Computed values

ZrTiSi in I4/mmm, +2.4% biaxial strain in the (001) plane, other dimensions held by DFT (PBEsol) => calculated VBM–CBM gap 0.00 eV
Ba4Ge3O10 in I4/mmm by rigid-ion Morse (force field) => shear modulus (VRH average) 60.25 GPa, Hill-averaged Young's modulus 158.9 GPa, elastic constant C11 192.9 GPa, elastic constant C12 117.9 GPa, elastic constant C13 117.8 GPa, elastic constant C33 223.0 GPa
Bi2O2Se (bismuth oxyselenide) in I4/mmm, tetragonal by r2SCAN meta-GGA => lattice constant a 3.893 angstrom, unit cell dimension c 12.29 angstrom, ρ_calc 9.437 g cm⁻³, average nearest-neighbour interatomic distance 2.513 angstrom; vs measured: a = 3.88, c = 12.16 Å (tetragonal layered)
HfW2MoSi4 in Pm by MACE-MPA-0 (machine-learned potential) => V/N 14.9 A^3/atom
half-Heusler MgAuSn by r2SCAN meta-GGA => formation energy -0.47 eV per atom
MgNi2Cu3 in P6/mmm, hexagonal by PET-OMat-S (machine-learned potential) => V/N 13.4 A^3/atom
ZrTi in P-3m1, 2 + 2 superlattice by HSE06 hybrid DFT => calculated VBM–CBM gap 0.00 eV
Pb5Se4Te in C2/m, monoclinic, uniaxially strained by +0.75% along [001] by r2SCAN meta-GGA => energy difference ΔE with respect to the unstrained lattice 0.246 meV atom⁻¹, σ_uniaxial (tensile > 0) 0.347 GPa
SrCa2As2 in P-3m1, trigonal, +1.2% isotropic strain within the (0001) plane by r²SCAN+D3(BJ)-ATM => εs 13.1
PbHfO3 in R3m, at 5 GPa by MS-B86bl => V/N 14.0 A^3/atom; vs measured: PbHfO3 (Pbam) at ambient pressure: volume 14.10 Å³/atom (100 K, diffraction)
MgLa2Zn in P4/mmm, tetragonal by DFT (PBEsol) => K0 43 GPa
SnPb2SiO8 in P2/m, monoclinic by HSE06 hybrid DFT => V/N 11.7 A^3/atom
CdS in C2 by r²SCAN+D3(BJ) (remark: doubtful) => V/N 19.9 A^3/atom; vs measured: CdS (F-43m): volume 24.81 Å³/atom (diffraction)
BaSi2 (barium disilicide) in P6/mmm, hexagonal, uniaxially strained by +0.5% along [11-20] by MACE-MPA-0 (machine-learned potential) => lowest optical phonon frequency at Γ (imaginary shown as negative) -95.48 1/cm
InB3N4 in P-43m by GFN1-xTB (tight binding) => V/N 8.2 A^3/atom
LiCl3 in R-3m, rhombohedral by DFT (PBEsol) => V/N 22.4 A^3/atom